LDA predicts that C14 ScFe2 (space group #194) has a magnetic moment of 0.89 μB/atom. When ScFe2 (P63/mmc) is measured, the net moment is 0.773 μB/atom (at 4 K, from magnetisation isotherms, on a powder).